PET-OMat-S (machine-learned potential) gives MgHf4InC2 (space group P-6m2) a volume of 18.0 Å³ per atom.
PBEsol predicts that Sc<sub>8</sub>Si (space group #139) has a volume of 21.7 Å³ per atom.
rev-vdW-DF2 predicts that trigonal Se (space group #152) (+4.5% uniaxial strain parallel to [11-20]) has a volume of 25.8 Å³ per atom. As measured, unstrained Se (P3221) has a volume of 27.10 Å³/atom (diffraction).
LDA predicts that C<sub>6</sub>Al<sub>2</sub>Cl<sub>10</sub>N<sub>2</sub>S<sub>4</sub> (space group #2) (at a pressure of 1.5 GPa) has a volume of 18.6 Å³ per atom. Measurements on C6Al2Cl10N2S4 (P-1) at ambient pressure find a volume of 22.63 Å³/atom (293 K, diffraction).
TM gives Na<sub>2</sub>SeCl<sub>2</sub>Br<sub>4</sub> (space group #87) a volume of 27.0 Å³ per atom.
PET-MAD-S 1.6 (machine-learned potential) predicts that TaCsI<sub>3</sub> (space group #194) has a volume of 38.0 Å³ per atom.
PET-OMat-S (machine-learned potential) predicts that AgCo<sub>2</sub>Ta<sub>2</sub> (space group #127) has a volume of 14.9 Å³ per atom.
rVV10 gives C<sub>2</sub>H<sub>5</sub>O<sub>3</sub>Re (space group #14) (at a pressure of 1.5 GPa) a volume of 9.9 Å³ per atom. When C2H5O3Re (P21/c) at ambient pressure is measured, the volume is 11.16 Å³/atom (150 K, diffraction).
PBEsol gives NiCo5Al4 (space group P4/mmm) (at 5 GPa) a volume of 10.9 Å³ per atom.
MACE-MPA-0 (machine-learned potential) gives M'-LuTaO4 (space group P2/c) (remark: doubtful: it relaxed to a cell whose proportions differ from the given one's by over 8%) a volume of 12.6 Å³ per atom. As measured, LuTaO4 (P2/c) has a volume of 11.92 Å³/atom (diffraction).
r2SCAN gives PbSi<sub>2</sub>Ge<sub>3</sub> (space group #21) a volume of 24.2 Å³ per atom.
r2SCAN predicts that ordered YAl<sub>0.25</sub>In<sub>0.75</sub>O<sub>3</sub> (space group #2) has a volume of 12.3 Å³ per atom.
MACE-MPA-0+D3(BJ) (machine-learned potential) gives Si<sub>2</sub>H<sub>8</sub>N<sub>2</sub> (space group #14) (at a pressure of 2 GPa) a volume of 9.5 Å³ per atom.
rev-vdW-DF2 gives MnS<sub>2</sub> (space group #186) (-3.6% biaxial strain parallel to (0001)) a volume of 16.9 Å³ per atom. As measured, unstrained MnS2 (Pa-3) has a volume of 18.76 Å³/atom (diffraction).
r2SCAN predicts that Ga<sub>3</sub>CuZr<sub>2</sub> (space group #166) has a volume of 16.4 Å³ per atom.
PET-OMat-S (machine-learned potential) gives CrNaF<sub>6</sub> (space group #225) a volume of 17.5 Å³ per atom.
SG4 predicts that AlAu<sub>4</sub>Mg<sub>3</sub> (space group #139) has a volume of 16.8 Å³ per atom.
r2SCAN+rVV10 predicts that PbCO<sub>3</sub> (space group #59) has a volume of 12.0 Å³ per atom. As measured, PbCO3 (Pnma) has a volume of 13.54 Å³/atom (diffraction).
PBEsol gives Sc2Ni9Ga (space group P4/mmm) (+2.4% biaxial strain in the (001) plane) a volume of 12.0 Å³ per atom.
PBEsol gives Ti15In6Bi2As (space group Fmmm) a volume of 17.8 Å³ per atom.
PET-OMat-S (machine-learned potential) predicts that Pt<sub>2</sub>Pd<sub>3</sub>Co<sub>4</sub> (space group #12) has a volume of 13.6 Å³ per atom.
MACE-MPA-0 (machine-learned potential) gives HgCdMg<sub>4</sub>Te<sub>6</sub> (space group #1) a volume of 35.4 Å³ per atom.
rVV10 predicts that monoclinic C₁₂H₈AgN₅S₃ (space group C2) (remark: doubtful: it relaxed to a cell whose proportions differ from the given one's by over 8%) has a volume of 12.7 Å³ per atom.
rev-vdW-DF2 predicts that Sn<sub>4</sub>WS<sub>8</sub>Se<sub>2</sub> (space group #156) has a volume of 22.5 Å³ per atom.